First-principles data

formula  symmetry  system  functional  result  experimental value
NbP  I4_1md  (103) slab  r2SCAN  surface energy σ 2.30 J m⁻²  -
Cu6Hg2Zn3S9  I-4m2  element: Cu, temperature: 600, vacancies: 0  PET-MAD, by classical dynamics  activation energy for Cu diffusion in the perfect crystal from MD with a universal potential 0.39 eV  -
SnCa2O4  Pbam  -  r2SCAN  cell volume per atom 13.0 Å3/atom  volume 13.02 Å³/atom (diffraction)
CuCa2N2  I4/mmm  -  r2SCAN  formation energy -0.71 eV/atom  -
wurtzite LaN  -  -  r²SCAN+rVV10  magnetic moment 0.00 Bohr magnetons per atom  -
ε-Bi2O3  -  -  r2SCAN  formation energy -1.28 eV/atom  Bi2O3 (P21/c): formation enthalpy -1.196 eV/atom (298 K)
chalcopyrite AlCuS2  I-42d  (101) slab  r²SCAN+rVV10  semilocal IP 5.58 eV; CBM depth below vacuum (semi-local functional) 3.35 eV  -
Os2YSi2  I4/mmm  (001) slab  r²SCAN+rVV10  surface energy σ 1.96 J m⁻²  -
GaN: GaN with 1 C and 1 O added, and 1 N removed, in charge state +2, structure 222d0b  -  -  Ours   (PBEsol)  relative energy (starting structure = 0) -1.31 eV  -
10^18.3 cm⁻³ As-doped ZnTe from growth at 700 °C and anion share 0  -  -  VASP (PBEsol)  log10 p (cm^-3) 18.15; log₁₀ of the concentration of compensating charges in cm⁻³ 12.8; supersaturation Δμ -0.779 eV  -
U2HgO7  R-3m  -  r²SCAN+rVV10  cell volume per atom 12.8 Å3/atom  -
TlPtPd2Ra2  Cm  -  r2SCAN  cell volume per atom 28.9 Å3/atom  -